First-principles data

| Formula | Symmetry | System | Method | Volume [Å³ per atom] | measured |
|---|---|---|---|---|---|
| CuFeMnO4 | Imma | - | GGA-PBE | 10.3 | - |
| Nb2FeMg2O8 | C2/c | - | PBE+U | 11.7 | - |
| TiO2 (titanium dioxide) | Fd-3m | (001) biaxial strain, ε = +1.2% | GGA-PBEsol | 24.3 | unstrained TiO2 (P42/mnm): volume = 10.41 Å³/atom (diffraction) |
| Ga2AsBi | R3m | - | SCAN | 27.0 | - |
| Ta2LiNaO6 | R3 | - | MACE-MPA-0 (machine-learned potential) | 11.7 | - |
| Ni2FeMn | Pmmm | -1.2% uniaxial deformation along [001] | GGA-PBE | 11.8 | - |
| LuNi2B2C (lutetium nickel borocarbide) | I4/mmm | +1.5% uniaxial deformation along [110] | MACE-MPA-0 (machine-learned potential) | 10.6 | - |
| La2Au2SnAs | P-6m2 | -3% biaxial strain in the (0001) plane | CHGNet 0.3.0 (machine-learned potential) | 25.3 | - |
| CdPbSSe | P3m1 | -0.5% uniaxial deformation along [11-20] | GGA-PBEsol | 24.5 | - |
| tetragonal lead titanate | P4mm | (110) biaxial strain, ε = -0.8% | GGA-PBEsol | 12.6 | unstrained PbTiO3 (P4mm): volume = 12.63 Å³/atom (diffraction) |
| ZnMgO2 | Pmn21 | -0.8% uniaxial deformation along [001] | rigid-ion Morse (force field) | 11.8 | - |
| LiTaO3 (lithium tantalate) | Cmcm | - | SevenNet-0 (machine-learned potential) | 14.6 | LiTaO3 (R3c): volume = 10.57 Å³/atom (293 K, diffraction) |
| TiVSi2 | Cmmm | - | GGA-PBE | 13.8 | - |
| Cd3BN3 | P4/mmm | +1% uniaxial strain along [100] | GGA-PBEsol | 13.2 | - |
| SnBi4 | I4/mmm | - | GGA-PBE | 31.3 | - |
| Mn3NiN | Pm-3m | +1.5% uniaxial strain along [001] | GGA-PBEsol | 10.5 | unstrained Mn3NiN (Pm-3m): volume = 11.74 Å³/atom (diffraction) |
| ScSbO4 | P-4m2 | - | GGA-PBE | 11.4 | - |
| Sn2V3Nb3 | R32 | (0001) biaxial strain, ε = -0.8% | WC | 16.7 | - |
| AlInSb2 | P-4m2 | - | PET-MAD-S 1.6+D3(BJ) (machine-learned potential) | 31.6 | - |
| Mg2Pb2SeTe3 | Pmmm | - | GGA-PBE | 30.5 | - |
| ZnSnAs2 (zinc tin arsenide) | R3m | - | GGA-PBEsol | 25.0 | ZnSnAs2 (I-42d): volume = 25.04 Å³/atom (diffraction) |
| Hg2TeS | Fmmm | - | GGA-PBEsol | 25.1 | - |
| WSnO4 | Pnna | - | CHGNet 0.3.0 (machine-learned potential) | 14.4 | volume = 13.65 Å³/atom (diffraction) |
| NbTaAg2O6 | R3 | - | MACE-MPA-0 (machine-learned potential) | 12.7 | - |